Calculated properties

Q: What does r²SCAN give for a chalcopyrite copper gallium ditelluride(110) slab?
A: The ionization energy is 4.88 eV.

Task: estimate the r²SCAN result for CrTiN2 [R-3m].
Answer: volume 9.2 Å³/atom

Task: estimate the r²SCAN result for a Pt3Hf2(116) slab [I4/mmm].
Answer: work function 3.83 eV

Task: estimate the r2SCAN+rVV10 result for RePbO4Cl [Pmn2_1].
Answer: density 7.04 g/cm³, energy above competing phases -13 meV/atom and cohesive energy 5.11 eV/atom

Q: What does r²SCAN give for Zn3Pd13 [Amm2]?
A: The formation energy is -0.26 eV/atom.

In the lab, Cu2SnTe3 (phase not stated) shows a formation enthalpy of -118.7 kJ/mol (298 K, EMF).
Q: What does r²SCAN give for Cu2SnTe3 [Imm2]?
A: The formation energy is -0.17 eV/atom.

Q: What does HSE give for MoLaO4 [C2/c]?
A: The calculated least direct gap is 1.44 eV and the calculated band gap with spin-orbit coupling is 1.43 eV.

Task: estimate the r²SCAN result for an Al11Tc4(111) slab [P-1].
Answer: surface energy 1.82 J/m2

Task: estimate the a Pourbaix diagram (r2SCAN+rVV10, with tabulated energies of ions and oxides) result for La4SbTe2 [I-42d] (pH: 7).
Answer: driving force to decompose in water at pH 7 and 1.23 V 5.89 eV per atom, share of its atoms other than O and H that dissolve or leave as gas at pH 7 and 1.23 V 100 % and volume of the solids with oxygen that it turns into at pH 7 and 1.23 V, over its own 0.0

Task: estimate the r²SCAN result for MnLiCl3 [R-3].
Answer: largest atomic moment 4.44 μB, magnetisation 0.00 T and lead of parallel spins over the best other order -1 meV per magnetic atom

Q: What does r2SCAN, quasi-harmonic to first order give for Hg3BeS4 [I-42m]?
A: The mean linear thermal expansion at 300 K by r2SCAN is 6.6 10⁻⁶/K, the mean linear thermal expansion from 300 to 1000 K by r2SCAN is 7.6 10⁻⁶/K, the mean Grüneisen parameter at 300 K by r2SCAN is 0.78 and the thermal pressure coefficient at 300 K by r2SCAN is 1.29 MPa/K.

Q: What does strained cells' stresses (r2SCAN) give for WLu2O6 [P2/c]?
A: The longitudinal modulus, as AMSET was given it is 294 GPa.

Q: What does r2SCAN+rVV10 give for OsSbTe [P2_1/c]?
A: The volume is 22.4 Å³/atom.

Experimentally, Co (P63/mmc) has a shear modulus of 76.532 GPa and a Young's modulus of 207 GPa (298 K).
Q: What does r²SCAN give for cobalt metal (Co) [Im-3m]?
A: The shear modulus is 104 GPa and the Young's modulus is 269 GPa.

Task: estimate the r²SCAN result for GdFeO3-type VTmO3.
Answer: volume 10.9 Å³/atom

Q: What does r²SCAN give for Nb2Te2Se [C2/m]?
A: The net magnetic moment is 0.00 μB/atom.

Task: estimate the r2SCAN+rVV10 result for ZnLuCsTe3 [Cmcm].
Answer: shear modulus 16 GPa and Young's modulus 39 GPa

Q: What does GGA-PBEsol give for Au2La3N [Cmcm] (wavelength: 633, thickness: 10)?
A: The least plasma energy over polarisations is 1.61 eV, the ratio of the second-greatest to the greatest of the three principal plasma energies is 0.97, the reflectance at 633 nm is 52 %, the plasmonic quality −ε1/ε2 at 633 nm is 0.45, the lightness L* is 70 and the redness a* is 9.

Q: What does r2SCAN+rVV10 give for ZnMg2Te3 [Cc]?
A: The density is 4.35 g/cm³, the energy above competing phases is 14 meV/atom and the cohesive energy is 2.99 eV/atom.

Task: estimate the r²SCAN result for the (20-1) surface of Sr2Rh2Al [C2/c].
Answer: work function 2.91 eV

Task: estimate the r2SCAN, for the best-conducting or the mean polarisation result for MoW [Cmmm] (remark: above a zero of ε1 at 1.48 eV that is too damped to count).
Answer: energy of the lowest plasmon for the best-conducting or the mean polarisation 10.78 eV

Task: estimate the r²SCAN result for Cu5Ge [R32].
Answer: volume 12.0 Å³/atom

Q: What does r²SCAN give for ThCr2Si2-type Ni2KSe2?
A: The formation energy is -0.63 eV/atom.

Task: estimate the HSE06+D3 result for Te2SeO7 [Pmn2_1].
Answer: formation energy -0.83 eV/atom